Calculated properties

Task: estimate the PBEsol result for c-indium oxide ((001) biaxial strain, ε = +1.2%) (remark: without LO-TO splitting).
Answer: highest-frequency Γ mode without LO–TO splitting 588 cm-1
Experiment gives unstrained In2O3 (cubic bixbyite, Ia-3) a highest zone-centre phonon of 628 cm⁻¹ (powder, 300 K, Raman scattering).

Task: estimate the rev-vdW-DF2 result for orthorhombic AgAlTe$_{2}$ (silver aluminum telluride) (Pmn2$_{1}$) ((100) biaxial strain, ε = +1.6%).
Answer: theoretical bandgap 0.0 eV
When unstrained AgAlTe2 (I-42d) is measured, the band gap is 2.27 eV (300 K, room-temperature measurement quoted from Tell et al.).

Task: estimate the r2SCAN+rVV10 result for rhombohedral Na$_{2}$MoBr$_{6}$ (R$\bar{3}$) (uniaxial [11$\bar{2}$0] strain of -3%).
Answer: magnetic moment per atom 0.2 μ_B/atom

Q: What does PBEsol give for MgZn4SeTe4 (Imm2) (remark: doubtful)?
A: The static dielectric constant ε$_{0}$ is 11.

Q: What does HSE06 give for Hf6Mo3TlIn2 (Cmmm)?
A: The ΔH$_{f}$ is -0.2 eV atom⁻¹.

Task: estimate the PET-OMAD-S (machine-learned potential) result for Mg2Cd2SeTe3 (Fmm2).
Answer: volume 32 A^3/atom

Q: What does PBEsol give for NbAg3Au (Cm)?
A: The longitudinal sound speed in the polycrystalline material is 4.105 km s⁻¹, the transverse wave speed c$_{T}$ in a polycrystalline solid is 1.788 km s⁻¹ and the Θ$_{D}$ (elastic) is 234.9 K.

Task: estimate the PBEsol result for monoclinic Mg$_{4}$O$_{3}$F$_{2}$ (C2/m).
Answer: static dielectric constant ε$_{0}$ 8